| compound | symmetry | functional | electronic band gap at the r2SCAN level without SOC [eV] | measured |
|---|---|---|---|---|
| LiTlAgCl3 | P2_1/m, No. 11 | r2SCAN | 3.39 | - |
| RaHgF4 | C2/c | r2SCAN | 3.07 | - |
| Y2H4Se | R-3m, No. 166 | r2SCAN | 1.55 | - |
| LaBrClF | R3m, No. 160 | r2SCAN | 4.36 | - |
| CaNb2O4 | Pbcm, No. 57 | r2SCAN | 1.52 | - |
| ZrSnO4 | I-4m2 | r2SCAN | 3.92 | - |
| Li7VN4 | P4_2/nmc, No. 137 | r2SCAN | 2.62 | - |
| C3H6N8Na2O4 | P-1 | r2SCAN | 3.31 | - |
| Cs2GeI2Cl4 | I4/mmm | r2SCAN | 0.97 | - |
| ThPo2 | P-3m1, No. 164 | r2SCAN | 1.36 | - |
| Li2BeGeS4 | I-4, No. 82 | r2SCAN | 3.17 | - |
| C14H12BClN2O2 | C2/m | r2SCAN | 2.94 | - |
| Cs3Rb2TlCl6 | C2/m, No. 12 | r2SCAN | 4.51 | - |
| Cs2ZrW3O12 | C2, No. 5 | r2SCAN | 3.39 | CsZr0.5W1.5O6 (alloy, Fd-3m): band gap = 3.5 eV (diffuse reflectance) |
| spinel HgAl2S4 | - | r2SCAN | 1.75 | - |
| Tl2Pb3Br8 | C2/m, No. 12 | r2SCAN | 3.03 | - |